Computed values

crystal, symmetry, system, theory, remark, result, experimental value
Pb7Se5Te2, R-3m, -, TASK, -, computed energy band gap 1.29 eV, -
t-HfO2, -, +2.4% biaxial strain in the (100) plane, rev-vdW-DF2, -, computed lowest direct bandgap 4.582 eV, "unstrained HfO2 (monoclinic, P21/c): smallest direct gap = 5.61 eV (powder, 300 K, diffuse reflectance)"
K4ZnBi2, R-3m, -, DFT (r2SCAN), doubtful, orientationally averaged effective hole mass (harmonic average) 1.489 m_e, -
Hf2RuN3, Immm, on the lattice of Hf2NbN3, DFT (PBEsol), -, lowest optical phonon frequency at Γ (imaginary shown as negative) -153.0 cm-1, -
ordered Ta0.5Nb1.5Se, P4mm, -, BEEF-vdW, -, mean atomic volume 19.8 Å³/atom, -
VS2, P63/mmc, on the lattice of NbS2, r²SCAN+D3(BJ), -, net magnetic moment μ 0.33 μB per atom, -
AcF2I, P-3m1, "-2.4% uniaxial strain along [1-100], other dimensions held", r²SCAN+D3(BJ), -, lowest optical phonon frequency at Γ (imaginary shown as negative) 35.11 cm-1, -
GaAl4N5, Imm2, -, hybrid DFT (HSE06), -, computed energy band gap 4.37 eV, -